Simulation summary

| Formula | Space group | System | experiment | Theory | Remark | Result |
|---|---|---|---|---|---|---|
| kesterite-type CZTSe | - | -0.75% biaxial strain in the (001) plane | unstrained Cu2ZnSnSe4 (I-42m): volume = 22.93 Å³/atom (diffraction) | SevenNet-0 (machine-learned potential) | - | volume per atom 24 A^3/atom |
| ordered RuGe0.5Si0.5 | P4/mmm, no. 123 | - | - | PBEsol | - | average DOS within approximately ±0.2 eV of the Fermi level 0.151 states/eV per atom; mean magnitude of the group velocity on the Fermi surface 8.613 10⁵ m/s |
| GeNb2O6 | R3, no. 146 | - | - | HSE06@PBE | - | calculated minimum direct energy gap 3.603 eV |
| ordered Sn0.75Ge0.25O | Cm, no. 8 | +2% uniaxial strain along [001], other dimensions held | - | rev-vdW-DF2 | - | calculated VBM–CBM gap 0.7 eV |
| RhTe | P63/mmc | - | - | HSE06 | - | calculated VBM–CBM gap 0.0 eV |
| Ba2MnHgS4 | P4/mmm, no. 123 | spins ferromagnetic | - | PBE | - | average DOS within approximately ±0.4 eV of the Fermi level 0.211 states/eV per atom; near-E_F spin polarization -60.55 %; largest on-site spin moment 3.656 μB |
| AuGaTe2 | I4/mcm, no. 140 | - | - | rev-vdW-DF2 | doubtful: it includes the strain energy of another functional's geometry | formation energy per atom 0.0 eV atom⁻¹ |
| HgRuP2 | R3m, no. 160 | - | - | SevenNet-0 (machine-learned potential) | - | frequency of the lowest Γ-point optical mode (negative values denote imaginary frequencies) -28.91 cm-1 |